Calculated properties

1. NaCuO (space group #139): r²SCAN+rVV10 shear modulus 25 GPa, Young's modulus 66 GPa
2. CaMn2Sb2 (space group #164): r²SCAN+rVV10 shear modulus 28 GPa, Young's modulus 70 GPa
3. LaCoSi (space group #129): r²SCAN shear modulus 35 GPa, Young's modulus 84 GPa
4. V4ReGaC4 (space group #187): r²SCAN shear modulus 192 GPa, Young's modulus 462 GPa
5. Ba3WB2O9 (space group #8): r²SCAN shear modulus 31 GPa, Young's modulus 80 GPa
6. Y2MgCu2 (space group #127): GGA-PBE shear modulus 16 GPa, Young's modulus 43 GPa
7. PaO2F (space group #62): r²SCAN shear modulus 46 GPa, Young's modulus 126 GPa
8. CrSi2 (space group #139): r²SCAN shear modulus 191 GPa, Young's modulus 442 GPa [experiment: CrSi2 (P6222): shear modulus 147 GPa, Young's modulus 354.6 GPa (single crystal)]
9. YbRe2 (space group #194): r²SCAN shear modulus 61 GPa, Young's modulus 166 GPa
10. Ac3O3I2Cl (space group P21/m), no spin: r²SCAN+rVV10 shear modulus 23.9 GPa, Young's modulus 57.8 GPa
11. NaNi3O6 (space group #12): r²SCAN+rVV10 shear modulus 46 GPa, Young's modulus 116 GPa
12. hexagonal FeGe (space group P6/mmm): r²SCAN shear modulus 65 GPa, Young's modulus 165 GPa